HSE06 run on tetragonal Al5Cu in No. 140 finished: volume = 16.4 Å³ per atom
r2SCAN run on tetragonal CdCa4Ba in No. 123, (001) in-plane biaxial strain of +1.5% finished: volume = 41.6 Å³ per atom
r2SCAN+rVV10 run on SrSi in Pnma finished: volume = 27.3 Å³ per atom [observed: SrSi (Cmcm): volume = 27.64 Å³/atom (diffraction)]
HSE06 run on rhombohedral Sn4HgS5 in No. 166 finished: volume = 23.8 Å³ per atom